First-principles data

cubic TiFeIrAl (space group F-43m) | DFT (r2SCAN) | volume 13.1 Å³ per atom
rhombohedral AuScS2 (space group R-3m) | hybrid DFT (HSE06) | calculated least direct gap 3.12 eV | density 5.53 g/cm³ | energy above competing phases 15 meV/atom
hexagonal LiBaSb (space group P6_3/mmc) | hybrid DFT (HSE06) | density-of-states mass of the electrons in HSE06 1.06 mₑ | complexity factor of the electrons in HSE06 4.7 | electron mass in HSE06, in the lightest direction 0.30 mₑ | electron mass in HSE06, in the heaviest direction 0.81 mₑ | least vertical distance from the electrons' band to the next, near its edge, in HSE06 0.38 eV | assured complexity factor of the electrons in HSE06 4.7
monoclinic Pt2GaAsS2 (space group P2_1) | hybrid DFT (HSE06) | calculated band gap 0.28 eV
monoclinic Pt2Ga2O7 (space group P2/m) | DFT (r2SCAN) | density 8.77 g/cm³ | energy above competing phases 13 meV/atom | cohesive energy 4.63 eV/atom
cubic SmBi (space group Fm-3m) | DFT (r2SCAN) | bulk modulus 57 GPa; vs measured: bulk modulus = 68 GPa (synchrotron powder XRD under pressure at room temperature)
cubic Cs4SnTe4 (space group P-43n) | r2SCAN+rVV10 | bulk modulus 14 GPa
orthorhombic (SF3)(BF4) (space group P2_12_12_1) | the Bethe-Salpeter equation for an X-ray absorption spectrum (on r2SCAN's bands) | cross-section at the first peak of the S K edge by the Bethe-Salpeter equation 1.45 Mb
alpha-cristobalite SiO2 (space group P4_12_12) | DFT (r2SCAN) | density 2.32 g/cm³ | energy above competing phases 7 meV/atom | cohesive energy 6.46 eV/atom; vs measured: density = 2.26 g/cm³ (cristobalite, X-ray density, phase in fly ash sintered at 1200 C, X-ray diffraction), cohesive energy = 6.377 eV per atom (α-cristobalite, 0 K)
Ca7Si16O39 (space group P-3) | DFT (r2SCAN) | volume 15.3 Å³ per atom
tetragonal Ca5Y3Cu8O16 (space group P4/mmm) | DFT (r2SCAN) | density 5.45 g/cm³ | energy above competing phases 87 meV/atom | cohesive energy 5.26 eV/atom | states at Fermi level 0.15 per eV per atom
trigonal ScTa2S6 (space group P-31m) | r2SCAN+rVV10 | density 5.39 g/cm³ | energy above competing phases 27 meV/atom | cohesive energy 5.78 eV/atom | states at Fermi level 0.44 per eV per atom